monoclinic Y2AgP2O in C2/m, No. 12; r2SCAN meta-GGA; density 5.393 g cm⁻³; mean nearest-neighbor separation 2.328 angstrom; unit-cell edge length a 14.78 angstrom; b 4.063 angstrom; lattice parameter c 10.37 angstrom; interaxial angle β in the conventional cell 134.0 degrees
trigonal BaBiPO6 in P312, No. 149; DFT (PBEsol); formation energy -1.87 eV atom⁻¹
orthorhombic YCoRuP2 in F222, No. 22; HSE06 hybrid DFT; density of states within about 0.4 eV of the Fermi energy 0.280 states/eV per atom; ΔH_mix relative to YCo2P2 (I4/mmm) and YRu2P2 (I4/mmm) 93.33 meV atom⁻¹
trigonal IrSF in P3m1, No. 156, at p = 6 GPa; vdW-DF-C09; average volume per atom 13.7 Å3/atom
rock-salt ZrN in Fm-3m, No. 225, +3% strain along [111], no Poisson relaxation; DFT (PBEsol); phonon-limited in-plane resistivity ρab at 300 K 13.09 μΩ·cm; c-axis electron-phonon resistivity at 300 K 13.44 μΩ·cm; electron-phonon coupling constant λ 0.733; electron mean free path λ (300 K) 5.447 nm [measured: unstrained ZrN (Fm-3m): electron–phonon coupling constant = 0.627 (by McMillan's formula from the critical temperature); unstrained ZrN (rock-salt, Fm-3m): resistivity = 13.6 μΩ cm (bulk, approximate)]
TiZrMoSi6 in P2; DFT (PBEsol); min. optical phonon freq. at Γ (imag. as negative) 127.3 cm-1; electron-phonon coupling constant λ 0.235; electron mean free path λ (300 K) 13.49 nm
Sr2BiSbO6 in R-3; r2SCAN meta-GGA; calculated Eg 2.76 eV
rhombohedral ScAgS2 in R-3m, No. 166; DFT (PBEsol); calculated Eg 1.19 eV
tetragonal PbZn3O4 in P-4m2, No. 115; vdW-DF2; min. optical phonon freq. at Γ (imag. as negative) 41.07 cm-1
cubic Rh2CuAl in Fm-3m, No. 225; HSEsol+SOC; calculated Eg 0.00 eV
SrScNiAs2 in I-4m2; HSE06 hybrid DFT; average volume per atom 21.4 Å3/atom
rhombohedral Pb3SnSTe3 in R3m, No. 160, +2% strain applied along the [0001] axis; HSE06 hybrid DFT; strain averaged over the two transverse directions -0.481 %
rhombohedral BaSnO3 in R-3c, No. 167; DSH; calculated Eg 3.88 eV [measured: BaSnO3 (perovskite, Pm-3m): band gap = 3.1 eV]
tetragonal Ti2RhNi in P4/mmm, No. 123; PET-OMat-S (machine-learned potential); elastic modulus C44 51.02 GPa; Poisson's ratio (Voigt–Reuss–Hill average) 0.389; longitudinal sound velocity vl (polycrystalline) 5.462 km/s; transverse elastic wave velocity in the polycrystal 2.331 km/s; θD from the mean sound velocity 323.5 K
tetragonal LiAgGa2Te4 in I-4, No. 82, +1.2% strain applied along the [110] axis; HSE06 hybrid DFT (remark: without LO-TO splitting); maximum zone-center phonon frequency (no LO-TO splitting) 307 cm-1
tetragonal Ba2AlNbO6 in P4/mmm, No. 123; DFT-LDA; average electron effective mass 0.40 m_e
pyrophyllite dehydroxylate (Al2Si4O11); rVV10; unit-cell edge length a 5.230 angstrom; b 5.236 angstrom; lattice parameter c 9.475 angstrom; density 2.537 g cm⁻³; mean nearest-neighbor separation 1.645 angstrom [measured: a = 5.191 Å (powder X-ray diffraction, on the paper's own axes)]
IrSb in P63/mmc, +2.4% uniaxial strain along [1-100]; r2SCAN meta-GGA; min. optical phonon freq. at Γ (imag. as negative) 29.99 cm-1
trigonal RbNaPH in P3m1, No. 156; MACE-MPA-0 (machine-learned potential); average volume per atom 24.6 Å3/atom
rhombohedral ordered ZnS0.4Se0.6 in R3m, No. 160; TASK; calculated direct band gap 2.982 eV [measured: ZnS0.4Se0.6 (alloy, F-43m): band gap = 2.83 eV (film, optical transmittance)]
monoclinic ordered LaAl0.25Ga0.75 in Cm, No. 8; MACE-MPA-0 (machine-learned potential) (remark: doubtful: the cell is unstable against strain in DFT); Hill shear modulus 15.58 GPa; Hill-averaged Young's modulus 40.92 GPa; Poisson's ratio (Voigt–Reuss–Hill average) 0.313; longitudinal sound velocity vl (polycrystalline) 3.138 km/s; transverse elastic wave velocity in the polycrystal 1.637 km/s; θD from the mean sound velocity 179.0 K
tetragonal NbAs in I41md, No. 109, strained +1.8% in shear between [100] and [001]; N12; min. optical phonon freq. at Γ (imag. as negative) 155.3 cm-1
V2CuCS2 in P3m1; DFT (PBEsol); formation energy -0.68 eV atom⁻¹
RaSr2S3 in P-3m1; HSE06 hybrid DFT; calculated Eg 3.28 eV